Computed values

1. rhombohedral Mn4CaO8 (R-3m): WC enthalpy of formation -2.2 eV per atom
2. tetragonal Pb3C2Ge (I-4m2): PET-MAD-S 1.6 (machine-learned potential) bulk modulus B 66 GPa
3. tetragonal PbGe4 (I-4m2), +3.6% biaxial strain parallel to (001): SevenNet-l3i5 (machine-learned potential) average volume per atom 28 Å³ per atom
4. Ta4SeTe, atomically thin sheet: HSEsol (remark: doubtful: this k-mesh is coarse for a metal) work function 3.8 eV
5. orthorhombic AlTlMg2Cl8 (Cmmm), at 1 GPa: PBEsol maximum first-shell Cl–neighbour separation r_max 2.496 Å, dilatation ΔV/V -8.688 %
6. Ba3GeS4 (Pm-3m): PBEsol mh* (harmonic average over directions) 0.542 m_e, G_VRH 25.76 GPa, E_VRH 65.81 GPa, second-order elastic constant C11 114.2 GPa, second-order elastic constant C12 16.89 GPa
7. Mn5Si3-type Ti5Si3: LAK average DOS within approximately ±0.4 eV of the Fermi level 0.597 states/eV per atom
8. WTa2N3 (P-6m2): PBE average DOS within approximately ±0.2 eV of the Fermi level 0.368 states/eV per atom
9. NbW2CN2 (Cm), +1.5% biaxial strain in the (001) plane, other dimensions held: PET-MAD-S 1.6 (machine-learned potential) strain energy 9.818 meV/atom, mean in-plane stress σ∥ (positive = tensile) 9.756 GPa
10. orthorhombic Al4PAs3 (Amm2): PBE density 3.298 g/cm³, average nearest-neighbor distance 2.438 Å
11. cubic PtSi (P2_13): PBEsol average volume per atom 15 Å³ per atom [measured: PtSi (Pnma): volume = 14.95 Å³/atom (diffraction)]
12. monoclinic Sn4Cd2S3Se3 (P2/m), +1% biaxial strain parallel to (100): PET-OMAD-S (machine-learned potential) average volume per atom 24 Å³ per atom
13. orthorhombic NbTaAs2 (Imm2): r2SCAN enthalpy of formation -0.7 eV per atom
14. rock-salt HfC (Fm-3m), -2.4% (001) biaxial strain, out-of-plane dimension fixed: r2SCAN average DOS within approximately ±0.2 eV of the Fermi level 0.130 states/eV per atom
15. orthorhombic CuGe2N3 (Cmc2_1), -0.8% biaxial strain parallel to (001): PBE average DOS within approximately ±0.4 eV of the Fermi level 0.043 states/eV per atom, strain energy 1.812 meV/atom, mean in-plane stress σ∥ (positive = tensile) -2.569 GPa
16. orthorhombic Au7Pt4Gd3 (Pnnm): PBE+U average volume per atom 21 Å³ per atom
17. cubic InPr3C (Pm-3m): SevenNet-l3i5 (machine-learned potential) average volume per atom 28 Å³ per atom
18. trigonal Mn2V (P-3m1): PBE theoretical band-gap energy 0.0 eV
19. TiF2Cl2 (Cmmm), -1% biaxial strain in the (010) plane: rev-vdW-DF2 average volume per atom 22 Å³ per atom
20. rhombohedral NbNaN2 (R-3m), +3% biaxial strain parallel to (0001): r2SCAN strain energy 30.70 meV/atom, mean in-plane stress σ∥ (positive = tensile) 13.31 GPa
21. GaAl3As3Sb (Imm2): PET-OMat-S (machine-learned potential) isotropic aggregate VP 5.099 km/s, transverse acoustic velocity vT in polycrystalline form 2.957 km/s, ΘD (elastic) 333.2 K
22. 3R-WS2 (R3m), under uniaxial strain of +1.6% in the [11-20] direction: GFN1-xTB (tight binding) theoretical minimum direct energy gap 1.997 eV [measured: unstrained WS2 (3R, R3m): smallest direct gap = 2.06 eV (77 K, A exciton transition energy, exciton binding not added)]
23. hexagonal AuSrAs (P6_3/mmc), -1.5% biaxial strain parallel to (10-10): vdW-DF-C09 average volume per atom 24 Å³ per atom
24. SnZnSSe (P4/mmm): PBEsol enthalpy of formation -0.4 eV per atom
25. Cd4Hg2SSe5 (P3m1), -0.8% biaxial strain in the (11-20) plane: PBE+D3 strain energy 0.659 meV/atom, mean in-plane stress σ∥ (positive = tensile) -0.437 GPa
26. Ba2SrZr3O9 (Cmmm): rigid-ion Morse (force field) (remark: without LO-TO splitting) highest optical phonon frequency at Γ 892 cm-1
27. trigonal TaSi4C5 (P3m1): PBEsol density 5.292 g/cm³, average nearest-neighbor distance 1.912 Å, lattice parameter a 3.126 Å, c 13.11 Å, mean bond length between the Ta site and its 4 nearest neighbours 2.062 Å
28. orthorhombic TiZrCa2O6 (Amm2): PBE (remark: doubtful: it includes the strain energy of another functional's geometry) energy relative to the P4/mmm phase -32.14 meV/atom
29. trigonal Co9NbTa2 (P-3m1), under uniaxial strain of +3% in the [11-20] direction: PET-OMat-S (machine-learned potential) average volume per atom 12 Å³ per atom
30. orthorhombic Hg2AgAu (Pmm2), -1.5% biaxial strain parallel to (001): PBE (remark: doubtful: it includes the strain energy of another functional's geometry) strain energy 9.326 meV/atom
31. AgCu2Sn (Pm), +1.6% uniaxial strain along [010]: LDA lattice parameter a 4.783 Å, lattice constant b 4.392 Å, c 5.662 Å, density 9.877 g/cm³, average nearest-neighbor distance 2.635 Å, smallest first-neighbour distance of copper 2.567 Å
32. monoclinic Co2Rh (C2/m), under uniaxial strain of -1% in the [010] direction: PBEsol lattice parameter a 13.10 Å, lattice constant b 2.542 Å, c 4.381 Å, density 10.59 g/cm³, average nearest-neighbor distance 2.469 Å, smallest first-neighbour distance of rhodium 2.512 Å